Crystal; Symmetry; Case; measured; Functional; Remark; Result
ZrTiSi2Ge2; P2, No. 3; -; -; PET-OMat-S (machine-learned potential); -; ΔE_f -0.48 eV atom⁻¹
α-tantalum hemicarbide; P-3m1, No. 164; neutral C vacancy defect (v_C), 27-atom cell; -; GGA-PBEsol; -; "average displacement of first-nearest-neighbor atoms away from the defect site 0.034 angstrom; greatest distance moved by any host atom 0.036 angstrom"
In5PAs4; R3m, No. 160; -; -; PET-MAD-S 1.6 (machine-learned potential); -; "Hill shear modulus 24.73 GPa; isotropic Young's modulus in the Voigt–Reuss–Hill (VRH) scheme 64.86 GPa; C11 96.38 GPa; C12 40.59 GPa; C13 34.61 GPa; C33 103.8 GPa"
Te5Se; C2, No. 5; -; -; r2SCAN+D3(BJ); -; "Te–neighbour distance averaged over the 2 closest atoms 2.798 angstrom; Se–neighbour distance averaged over the 2 closest atoms 2.627 angstrom"
YCu2Er; Fm-3m, No. 225; Zn substitutional on Cu (Zn_Cu), 1 in 16; -; r2SCAN meta-GGA; doubtful: it includes the strain energy of another functional's geometry; energy of substitution -0.26 eV
monoclinic ZrO2; P21/c; -; volume = 11.72 Å³/atom (diffraction); CHGNet 0.3.0 (machine-learned potential); -; average volume per atom 12.3 Å^3/atom
anhydrite II (calcium sulphate); -; (001) surface plane, 10.5 Å film; -; SevenNet-l3i5 (machine-learned potential); -; surface energy σ 0.33 J/m^2
alpha-cristobalite-like carbon dioxide; -; neutral C interstitial (C_i), 24-atom cell; -; GGA-PBE; -; greatest distance moved by any host atom 1.083 angstrom